Calculated properties

Formula & Symmetry & Case & experimental value & Theory & Theoretical lowest direct bandgap [eV] \\
\hline
(110)-oriented GeSiO$_4$ surface & No. 20 & film thickness 10.2 Å & - & vdW-DF2 & 3.825 \\
wurtzite aluminum arsenide & - & - & AlAs (zincblende, F-43m): smallest direct gap = 2.95 eV (300 K) & PBE0@PBE & 3.142 \\
SiGe & Ama2 & (100) surface, 5.9 Å film, hydrogen-capped & - & PBE0@PBE & 2.757 \\
(11-20)-oriented MgBi$_2$TiO$_6$ surface & No. 148 & film thickness 11.3 Å & - & PBEsol & 2.212 \\
(100)-oriented Mg$_2$SnSiN$_4$ surface & No. 82 & film thickness 9.4 Å & - & PBE+D3 & 0.201 \\
CaCdI4 & P2/m & sheet, 1 layer & - & PBE+D3(BJ) & 2.611 \\
(001)-oriented rock-salt cesium chloride surface & No. 225 & film thickness 3.5 Å & bulk CsCl (Pm-3m): band gap = 8.3 eV & PBE & 4.433 \\
wurtzite zinc(II) selenide & No. 186 & - & band gap = 2.83 eV (wurtzite) & HSE06 & 2.341 \\
Ga$_2$TeSe & No. 160 & two-dimensional (2D) nanosheet, thickness of 2 layers & GaTe0.5Se0.5 (alloy, monoclinic, C2/m): band gap = 1.8 eV (nanostructure, photoluminescence) & HSE06@PBE & 1.632 \\
germanium oxide (GeO$_2$) & - & film with its surfaces parallel to the (101) planes, approx. thickness 7 Å, S instead of the outermost O & - & LDA & 1.085 \\
(001)-oriented rutile hafnium dioxide surface & - & film thickness 4.8 Å & bulk HfO2 (monoclinic, P21/c): smallest direct gap = 5.61 eV (powder, 300 K, diffuse reflectance) & revPBE & 2.781 \\
BiSb$_5$Se$_2$Te$_7$ & No. 8 & two-dimensional (2D) nanosheet, 1-layer & - & r2SCAN+D3(BJ) & 1.029 \\
Bi2SbAsSeTe5 & Pm & - & - & HSE06@PBE & 0.305 \\
Ta2O5 & Cmmm & - & Ta2O5 (Amm2): band gap = 4.0 eV (powder, diffuse reflectance) & PW91 & 2.554 \\
indium(III) nitride (InN) & - & (10-10)-oriented surface, film thickness 15.5 Å & bulk InN (P63mc): band gap = 0.67 eV & PBE & 0.169 \\
Ga3ScAl2N6 & P31m & - & - & PBEsol & 2.732 \\
low quartz (silicon dioxide) & - & (0001)-oriented surface, film thickness 7.4 Å & bulk SiO2 (P42/mnm): optical gap = 8.75 eV (single crystal, 290 K, optical absorption threshold) & HSE06@PBE & 5.437 \\
(010)-oriented SnGe$_4$Te$_5$ surface & No. 8 & film thickness 4.2 Å & - & PBEsol & 0.484 \\
(11-20)-oriented In$_2$PSb surface & No. 156 & film thickness 4.4 Å & - & PBE & 1.640 \\
1T-SnSe2 & P-3m1 & - & smallest direct gap = 1.97 eV (CdI2 type, single crystal, 77 K, allowed direct transitions, optical absorption edge) & r2SCAN+D3(BJ) & 1.475 \\
zirconium(IV) sulfide (ZrS$_2$) & No. 29 & - & - & r²SCAN & 1.466 \\
Mg$_3$ZnCd$_2$Te$_6$ & No. 8 & - & - & HSE06@PBE & 2.086 \\
magnesium sulphide (MgS) & No. 186 & (10-10)-oriented surface, film thickness 10.3 Å & - & HSE06@PBE & 3.682 \\
(11-20)-oriented Ga$_3$AsSb$_2$ surface & No. 156 & film thickness 8.6 Å & - & r2SCAN+D4 & 1.093 \\
AlBN$_2$ & No. 160 & - & - & HSE03 & 4.885 \\
SnPtS$_2$Se$_2$ & No. 6 & two-dimensional (2D) nanosheet, 1-layer & - & HSE06 & 2.112 \\
(0001)-oriented hexagonal-diamond germanium surface & No. 194 & 6.6 Å slab, dangling bonds saturated with H & - & HSE03 & 1.099 \\
CsGeBr2Cl & Cm & - & - & BLYP & 1.480 \\
WS2 & P63/mmc & sheet, 2 layers & bulk WS2 (P63/mmc): smallest direct gap = 1.98 eV (300 K, A exciton transition energy, exciton binding not added) & HSE06 & 2.401 \\
TiO2 & - & (001) film, about 9 Å thick & - & PBEsol & 2.843 \\
(110)-oriented B3 zinc(II) oxide surface & - & film thickness 9.7 Å & bulk ZnO (zinc blende, F-43m): band gap = 3.27 eV & HSE06@PBE & 2.785 \\
(11-20)-oriented Ga$_2$AlAs$_3$ surface & No. 156 & film thickness 4.0 Å & - & r²SCAN & 2.177 \\